B3 Ga3 N4 P2 (P3m1) (P = 1.5 GPa) was studied in rev-vdW-DF2, where its atomic volume equals 11.6 Å3/atom.

Within DFT (PBEsol), In5PAs4 (Cm) is found to have an atomic volume of 27.7 Å3/atom.

delafossite CuGaO₂ (R3̄m) was studied in DFT (PBEsol) (remark: doubtful), where its harmonic average of the effective mass of holes over crystal directions equals 1.194 m₀.

Within PET-OMat-S (machine-learned potential), Cu1 S3 Sr2 (P6̄) is found to have a second-order elastic constant C11 of 38.29 GPa, a second-order elastic constant C12 of 65.59 GPa, a second-order elastic constant C13 of 21.92 GPa, a second-order elastic constant C33 of 41.10 GPa and a second-order elastic constant C44 of 1.00 GPa.

Ir1 O4 Pt1 (Pmmm) was studied in DFT (PBE), where its N(E) within ~0.4 eV of E_F equals 0.514 states/eV per atom.

Within DFT (PBE), In1 Se1 Te1 Tl1 (Ima2) (under biaxial strain of +2% in the (010) plane, other dimensions fixed) is found to have a harmonic average of the effective mass of holes over crystal directions of 0.374 m₀, a strain-induced change in total energy of 4.300 meV per atom and an average in-plane normal stress (+ tensile, − compressive) of 0.989 GPa.

Within r2SCAN meta-GGA, Al1 In2 O6 Sc1 (P6̄m2) is found to have an atomic volume of 11.9 Å3/atom.

AlB3As4 (Imm2) was studied in revPBE+D3(BJ), where its computed E_g equals 0.00 eV.

Within PET-MAD-S 1.6 (machine-learned potential), Se1 Sn3 Te2 (C2/m) (ε_[010] = -1.6%, uniaxial) is found to have an atomic volume of 30.7 Å3/atom.

Within DFT (PBE), hcp Ni (remark: without LO-TO splitting) is found to have a highest phonon wavenumber at q = 0 (without LO–TO splitting) of 283 cm-1.

Within r2SCAN meta-GGA, In2AlP2As (P3m1) (on the lattice of In2GaP2As) is found to have a second-order elastic constant C33 of 140.4 GPa, a second-order elastic constant C44 of 31.35 GPa, a ν_H of 0.280, a longitudinal wave velocity of the polycrystalline aggregate of 5.204 km s⁻¹, a polycrystalline shear wave velocity of 2.878 km s⁻¹ and a Debye characteristic temperature from elastic data of 327.5 K.

TiSeTe (P-3m1) (on the lattice of MoSeTe) was studied in DFT (PBE), where its N(E) within ~0.2 eV of E_F equals 0.831 states/eV per atom.

Within GW (G0W0 from PBE), ordered AlSe₀.₅S₀.₅ (R3m) is found to have a computed E_g of 2.19 eV.

CdI2-type MgI₂ (+1.6% isotropic strain within the (0001) plane) was studied in optB88-vdW (remark: without LO-TO splitting), where its highest phonon wavenumber at q = 0 (without LO–TO splitting) equals 258 cm-1.

SrPbZr2O6 (Pmm2) was studied in DFT (PBE), where its longest Sr–X distance (X = first-shell neighbor) equals 2.850 Å.

Al2 As2 In1 Sb1 (Imm2) (ε_[010] = +0.8%, uniaxial) was studied in LAK, where its computed E_g equals 1.15 eV.

ordered W₀.₂₅Mo₀.₇₅Te₂ (Imm2) was studied in rev-vdW-DF2 (remark: doubtful), where its CBM effective mass equals 0.48 m₀.

Fe1 Mn1 Ni9 Pt1 (P4mm) was studied in DFT (PBE), where its atomic volume equals 11.6 Å3/atom.

Within B3LYP, Hf1 O4 Si1 (Cmmm) is found to have a computed E_g of 3.96 eV. In experiments on Hf1 O4 Si1 (amorphous), the band gap is 6.0 eV.

ordered In₀.₅Ga₀.₅N (Pmc2₁) (ε_[010] = -0.75%, uniaxial) was studied in HSE06@PBE, where its computed minimum direct band gap equals 1.607 eV. Experiment gives In0.5Ga0.5N (alloy, wurtzite, P63mc) a band gap of 1.75 eV (film, 295 K, optical absorption).

α-PbO2 (Pbcn) was studied in PET-OMAD-S+D3(BJ) (machine-learned potential), where its atomic volume equals 13.5 Å3/atom. Measurements on it find a volume of 13.49 Å³/atom (diffraction).

Within DFT (PBE), In2GaAlS6 (R3) is found to have a CBM effective mass of 0.11 m₀.

Within DFT (PBEsol), CrFeCo2N4 (Cm) (-0.5% biaxial strain in the (001) plane) is found to have a N(E) within ~0.2 eV of E_F of 0.701 states/eV per atom, a strain-induced change in total energy of 0.422 meV per atom and an average in-plane normal stress (+ tensile, − compressive) of -1.204 GPa.

AuCu3-type ScIn₃ (Pm3̄m) (-0.5% isotropic strain within the (111) plane) was studied in r2SCAN meta-GGA (remark: doubtful), where its N(E) within ~0.2 eV of E_F equals 0.483 states/eV per atom and its average v_F equals 6.055 10⁵ m/s.

Within GFN1-xTB (tight binding), SnGe7Si2 (R3m) is found to have a N(E) within ~0.2 eV of E_F of 0.054 states/eV per atom.

wurtzite GaSb (P63mc) (on the lattice of AlSb) was studied in DFT (PBE), where its mean nearest-neighbour (NN) spacing equals 2.695 Å and its Ga-site bond length averaged over the 4 nearest neighbours equals 2.698 Å.

ScIn3N4 (P3m1) was studied in DFT (PBEsol), where its computed minimum direct band gap equals 0.575 eV.

ordered WS₀.₅Se₁.₅ (P3̄m1) was studied in PET-OMat-S+D3(BJ) (machine-learned potential), where its heat of formation equals -0.65 eV per atom.

Within WC, Hf1 O8 Ti1 Zr2 (P4̄2m) is found to have an atomic volume of 10.8 Å3/atom.

Fe1 Nb1 O6 Sr2 (P4/mmm) was studied in r2SCAN meta-GGA, where its heat of formation equals -2.87 eV per atom.

Ti1 W1 (Cmmm) (+3.6% axial strain along [001] at fixed cross-section) was studied in DFT (PBE), where its N(E) within ~0.2 eV of E_F equals 1.500 states/eV per atom, its average v_F equals 3.740 10⁵ m/s, its strain-induced change in total energy equals 16.48 meV per atom and its tension-positive uniaxial stress equals 9.396 GPa.

Within r2SCAN meta-GGA, Al2 Bi1 La1 O6 (I4̄2m) (-1.5% axial strain along [001] at fixed cross-section) is found to have a strain-induced change in total energy of 2.936 meV per atom and a tension-positive uniaxial stress of -5.441 GPa.